Computed values

Calculations on Pt6CdAg3 [Pm] (+2.25% biaxial strain in the (010) plane) with WC yield an electronic density of states near the Fermi level (within about 0.2 eV) of 0.654 states/eV per atom.
With vdW-DF3-opt2, we obtain for Pt4AlGa3 intermetallic [Im-3m] an E_form of -0.56 eV atom⁻¹.
With r²SCAN, we obtain for Pb4CdSe5 (lead cadmium selenide) [I4/m] an average volume per atom of 28.2 Å³ per atom.
With r²SCAN, we obtain for Cu8Al [I4/mmm] an average volume per atom of 11.7 Å³ per atom.
With DD-r²SCANH, we obtain for In2Al2PAs3 [P-4m2] a calculated band gap of 1.92 eV.
Calculations on Ga2S2Te [Cc] (-3% uniaxial strain along [100]) with LDA yield an average volume per atom of 24.0 Å³ per atom.
Calculations on SiO2 [Ibam] (-1.2% biaxial strain parallel to (010)) with non-SCC DFTB (tight binding) yield an average volume per atom of 12.7 Å³ per atom. When unstrained SiO2 (P3221) is measured, the volume is 12.56 Å³/atom (diffraction).
Calculations on Ca2ZnGa intermetallic [Fm-3m] (same cell size and shape as Ca2AuGa) with HSE yield an electronic density of states near the Fermi level (within about 0.2 eV) of 0.443 states/eV per atom and a mean magnitude of the group velocity on the Fermi surface of 8.495 10⁵ m/s.
Calculations on O1-NiO2 [P-3m1] (-0.8% uniaxial strain along [1-100]) with vdW-DF2 (remark: doubtful: it relaxed to a cell whose proportions differ from the given one's by over 8%) yield an average volume per atom of 10.6 Å³ per atom.
Calculations on W2RuNi intermetallic [Pmm2] with r²SCAN yield a unit cell dimension a of 2.753 Å, a b-axis lattice constant of 4.336 Å, a cell length c of 4.680 Å, a density of 15.68 g/cm3 and a mean nearest-neighbour distance of 2.654 Å.
With r²SCAN+D3(BJ), we obtain for Ba2IBr3 [P-4m2] an E_form of -2.62 eV atom⁻¹.
With HSE, we obtain for NiO (nickel oxide) [R-3m] (uniaxial [11-20] strain of -2.25%) a highest Gamma-point phonon wavenumber of the calculated cell of 562.0 1/cm, a largest local spin magnetic moment μ_spin of 1.697 μB, an energy relative to the unstrained structure of 4.003 meV per atom and a σ (uniaxial, tension positive) of -6.178 GPa. As measured, unstrained NiO (rhombohedral, R-3m) has an ordered moment of 2 μB (for Ni, neutron diffraction).